Simulation summary

The (11-20) face of TiSiC2 (space group P3m1) (t_film = 6.5 Å) was studied in DFT (PBEsol), where its average nearest-neighbor distance equals 1.865 angstrom, its vertical distance between the film's topmost and bottommost nuclei equals 5.100 angstrom and its smallest interatomic separation equals 1.794 angstrom.

Within r2SCAN meta-GGA, the (100) surface of AgCuSn (space group I4/mmm) (6.2 Å film) is found to have a computed band gap Eg of 0.00 eV.

Within PBE+D3(BJ), an isolated sheet of NdLaTe6 (space group Amm2) (2 monolayers) is found to have a magnetization M of 0.37 μB per atom.

The neutral point defect Br_Cl (site 2 of 2) in K5Cl3Br2 (space group C2/m) (supercell size: 30 atoms) was studied in DFT (PBE), where its computed largest energy gap near the Fermi level equals 4.531 eV and its computed ε(lowest unoccupied) − ε(highest occupied) equals 4.531 eV.

The (11-20) face of Si2CGe (space group R3m) (t_film = 6.6 Å) was studied in DFT (PBE) (remark: doubtful: it includes the strain energy of another functional's geometry), where its surface energy σ equals 0.47 J/m².

Within DFT-LDA, the point defect O_N (site 1 of 8) in SiGe5N8 (space group Pm) (substitution level 1/16) (remark: doubtful: it includes the strain energy of another functional's geometry) is found to have a substitutional energy of -0.10 eV.

Within r2SCAN+rVV10, the (11-20) face of LiNbO3-type magnesium metasilicate (t_film = 4.8 Å) (remark: doubtful: it includes the strain energy of another functional's geometry) is found to have a surface energy σ of 1.54 J/m².

ScGaAl2O6 (space group R3) was studied in AM05, where its computed largest energy gap near the Fermi level equals 4.693 eV and its computed ε(lowest unoccupied) − ε(highest occupied) equals 4.693 eV.

The (0 0 1) face of CrMnAlSb (space group P2_1) (t_film = 9.9 Å) was studied in PET-OMat-S (machine-learned potential), where its surface energy σ equals 0.82 J/m².

Within DFT (PBEsol), the (1 0 0) face of MnP-type nickel monosilicide (t_film = 10.2 Å) is found to have a surface energy σ of 2.43 J/m².

Within DFT (PBEsol), a vanadium dopant on a Ti site in LuScTi2O7 (space group C2) (x_V = 16.7%) is found to have a unit-cell parameter a of 6.431 angstrom, a b-axis lattice constant of 9.056 angstrom, a c-axis length of 5.171 angstrom, an average bond length at the dopant site (4 nearest neighbors) of 1.807 angstrom and a ΔV_atom/V_atom of -0.485 %.

The (11-20) face of Al2PAs (space group R3m) (t_film = 4.0 Å) was studied in DFT-LDA, where its ionization potential equals 5.97 eV.

Experimentally, InN (P63mc) has an electron affinity of 5.8 eV (approximate value). The (10-10) face of indium nitride (t_film = 15.3 Å) was studied in r2SCAN meta-GGA, where its EA equals 4.94 eV.

As measured, GeO2 (P42/mnm) has a volume of 9.23 Å³/atom (diffraction). germanium dioxide (space group P6_3/mmc) was studied in PET-OMat-S (machine-learned potential), where its average volume per atom equals 21.2 Å3/atom.

Within DFT (PBE), the (10-10) surface of PbSnS2 (space group R-3m) (6.0 Å film) is found to have a surface energy σ of 0.28 J/m².

The point defect B_C (next to 6 Ti) in TiVRuC (space group P-3m1) (substitution level 1/8) was studied in r2SCAN+SOC, where its electronic DOS in a window of about ±0.4 eV centered on the Fermi energy equals 0.652 states/eV per atom.